Computed values

[PET-OMAD-S (machine-learned potential)] face-centered cubic Al: mean atomic volume = 16.2 Å³/atom; vs experiment: volume = 16.41 Å³/atom (diffraction)
[revPBE] HfGeSi (F222): mean atomic volume = 17.5 Å³/atom
[Stillinger-Weber (force field)] ordered Cd0.75Zn0.25Te0.25S0.25Se0.5 (Pm), superlattice with 1/1 periodicity: mean atomic volume = 27.1 Å³/atom
[SevenNet-l3i5 (machine-learned potential)] LaScNb2O8 (Cm): mean atomic volume = 14.1 Å³/atom
[DFT (r2SCAN)] ThPS (P4/nmm): mean atomic volume = 21.6 Å³/atom
[MACE-MPA-0 (machine-learned potential)] FeTeS (Pmn21) (remark: doubtful: it relaxed to a cell whose proportions differ from the given one's by over 8%): mean atomic volume = 17.2 Å³/atom
[rev-vdW-DF2] HfZrBr3Cl3 (P-62m), 2 + 2 superlattice: mean atomic volume = 28.4 Å³/atom
[DFT (r2SCAN)] ordered Mg0.5Cd0.5SiP2 (I-4): mean atomic volume = 21.0 Å³/atom
[DFT-PBE] cubic SrZrO3 (Pm-3m): mean atomic volume = 14.5 Å³/atom; vs experiment: SrZrO3 (Pnma): volume = 13.79 Å³/atom (diffraction)
[MACE-MPA-0 (machine-learned potential)] Pt (I4/mmm): mean atomic volume = 15.9 Å³/atom; vs experiment: Pt (Fm-3m): volume = 15.08 Å³/atom (diffraction)
[PET-OMat-S (machine-learned potential)] ordered Zn0.5Cd0.5Se0.5Te0.5 (Pmm2), superlattice with 3/3 periodicity: mean atomic volume = 29.7 Å³/atom
[RPBE] w-AlN: mean atomic volume = 10.9 Å³/atom; vs experiment: volume = 10.43 Å³/atom (diffraction)
[DFT-PBEsol] calcite-type ScBO3 (R-3c): mean atomic volume = 10.0 Å³/atom; vs experiment: volume = 9.93 Å³/atom (diffraction)
[DFT-PBE] ordered YAlSi0.5Ge0.5 (C2/m), superlattice with 2/2 periodicity: mean atomic volume = 20.1 Å³/atom
[PET-OMAD-S (machine-learned potential)] LiLaCdSbAs (Pmmm), superlattice with 2/2 periodicity: mean atomic volume = 23.3 Å³/atom
[DFT-PBEsol] Al3Ga3P2As2Sb2 (Pm), superlattice with 1/1 periodicity: mean atomic volume = 23.8 Å³/atom
[PET-OMAD-S (machine-learned potential)] ScAlB2N4 (P3m1), 1 + 1 superlattice: mean atomic volume = 9.0 Å³/atom
[DFT-PBE] ordered Hg0.5Zn0.5Se0.5S0.5 (R3m), superlattice with 1/1 periodicity: mean atomic volume = 25.2 Å³/atom
[DFT-PBE] HfCoNi (Imma), 1 + 1 superlattice: mean atomic volume = 13.6 Å³/atom
[PET-OMat-S (machine-learned potential)] Ag4CoCuSn2 (Pm), superlattice with 1/1 periodicity: mean atomic volume = 17.6 Å³/atom
[DFT-PBE] Hg2TeSe (P3m1), 4 + 4 superlattice: mean atomic volume = 33.8 Å³/atom
[DFT-PBE] CoNiCu2 (P4mm): mean atomic volume = 11.4 Å³/atom
[PET-OMat-S (machine-learned potential)] wurtzite ZnSe (P63mc): mean atomic volume = 23.6 Å³/atom; vs experiment: volume = 22.39 Å³/atom (diffraction)
[DFT-PBEsol] Ta2VN3 (P-6): mean atomic volume = 10.5 Å³/atom